potassium hexafluorophosphate [R3̄, No. 148], under +3.6% shear between [0001] and [112̄0]; r2SCAN; energy relative to the unstrained cell: 0.465 meV/atom; shear stress: 0.300 GPa
Ge1 Os4 P3 Sr2 [Amm2, No. 38]; rSCAN; density of states within about 0.2 eV of the Fermi level: 0.377 states/eV per atom
VFe4AlSi2 [R3m], R3m order with 25% unlike pairs; HSE06; theoretical band gap: 0.00 eV
β-SrGeP₂O₈, (001) biaxial strain, ε = +2.4%; PBEsol; volume: 12.7 Å³ per atom [expt.: unstrained SrGeP2O8 (C2/c): volume 12.17 Å³/atom (293 K, diffraction)]
Ag2 Mn1 Se4 Si1 [I4̄, No. 82]; r2SCAN; largest spin moment on one atom: 4.356 μB
Ag1 As2 In3 S2 [P4̄m2, No. 115]; LDA; shear modulus (Hill average): 20.80 GPa; Young's modulus (Hill average): 56.36 GPa; elastic constant C11: 103.9 GPa; elastic constant C12: 38.34 GPa; elastic constant C13: 54.99 GPa; elastic constant C33: 78.18 GPa
Ba3 Eu1 O10 Ti4 [I4/mmm, No. 139]; PBEsol; density of states within about 0.4 eV of the Fermi level: 0.683 states/eV per atom; spin polarisation near the Fermi level: 46.09 %; shear modulus (Hill average): 75.00 GPa; Young's modulus (Hill average): 189.8 GPa; elastic constant C11: 304.9 GPa; elastic constant C12: 108.2 GPa
Cl6 Ga1 Y1 [R3̄, No. 148], lattice parameters set to BiGaCl₆ values; GLLB-SC; theoretical band gap: 5.23 eV
Ca1 Ge2 Pd1 Pt1 [I4̄m2, No. 119], lattice parameters set to CaCoPdGe₂ values; r2SCAN; bulk modulus: 136 GPa
Se6 Ta1 Ti1 Zr1 [P3m1, No. 156], (0001) biaxial strain, ε = +1.5%; r2SCAN+rVV10; strain normal to the (0001) plane: -0.748 %
Ge2 Te7 Y2 [C2/m, No. 12]; PBEsol; volume: 34.0 Å³ per atom
Ac2 H4 O1 [R3̄m, No. 166]; PBEsol; mean electron effective mass: 1.24 electron masses
Ni2Cu3 [Immm]; r2SCAN; density of states within about 0.2 eV of the Fermi level: 0.875 states/eV per atom; spin polarisation near the Fermi level: -59.66 %; shear modulus (Hill average): 70.17 GPa; Young's modulus (Hill average): 186.7 GPa; largest spin moment on one atom: 0.539 μB; Poisson's ratio (Hill average): 0.330
Cu5 Pd2 Pt1 [Cmmm, No. 65]; EAM (force field); lowest optical phonon at the zone centre (negative if imaginary): 67.01 cm⁻¹
Sn6GePb5 [P3m1]; PET-OMat-S (machine-learned potential); volume: 38.4 Å³ per atom
Ba2 O3 Zn1 [Immm, No. 71]; HSE06; lattice constant a: 3.724 Å; lattice constant b: 4.269 Å; lattice constant c: 13.24 Å; density: 6.122 g/cm³; mean distance to the nearest neighbour: 2.242 Å; shortest distance from Ba to its first shell of neighbours: 2.696 Å
Hf1 Mg1 N1 Sn1 [Cmcm, No. 63], lattice parameters set to HfSnZnN values; HSE06; theoretical band gap: 0.00 eV
Ba1 O7 Ti2 Zr1 [C2, No. 5]; HSE06; theoretical smallest direct gap: 5.546 eV
germanium antimonide [R3m, No. 160], lattice parameters set to SiSb values; rVV10; bulk modulus: 39 GPa
Cu [Im-3m], at 2 GPa; r2SCAN; density of states within about 0.2 eV of the Fermi level: 0.293 states/eV per atom; mean Fermi velocity: 11.34 10⁵ m/s; elastic constant C11: 167.0 GPa; elastic constant C12: 174.1 GPa; elastic constant C44: 117.0 GPa
Bi2 Pb1 Sn2 [I4/mmm, No. 139], lattice parameters set to Sn₂HgBi₂ values; r2SCAN (remark: doubtful); density of states within about 0.2 eV of the Fermi level: 0.596 states/eV per atom
chalcopyrite ZnSnP2 [I-42d], +1% biaxial strain in the (001) plane; HSE06; theoretical smallest direct gap: 1.613 eV; median energy of the optical transitions: 4.993 eV; energy relative to the unstrained cell: 1.490 meV/atom; mean in-plane stress, positive in tension: 1.089 GPa [expt.: unstrained ZnSnP2 (chalcopyrite, I-42d): band gap 1.45 eV]
Ba3 Ga1 In2 Mg3 [P6̄2m, No. 189], (112̄0) biaxial strain, ε = +1%; PBEsol; volume: 31.4 Å³ per atom
TiVS2Se2 [P-3m1]; rVV10; bulk modulus: 40 GPa